Calculated properties

Q: What does r2SCAN give for a Re atom occupying a vanadium lattice site (Re$_{\mathrm{V}}$) in B-V$_2$O$_5$ (C2/c, No. 15) (sublattice concentration 1/8)?
A: The theoretical max. energy gap near E$_F$ is 1.131 eV and the theoretical HOMO-LUMO gap is 0.062 eV.
When undoped V2O5 (orthorhombic alpha-V2O5, Pmmn) is measured, the optical gap is 2.47 eV (powder, UV-Vis absorption).